compound, symmetry, case, theory, volume [Å³ per atom], experimental value
theta-alumina, C2/m, (001)-plane biaxial strain: +2%, GGA-PBE, 9.9, unstrained Al2O3 (C2/m): volume = 9.37 Å³/atom (diffraction)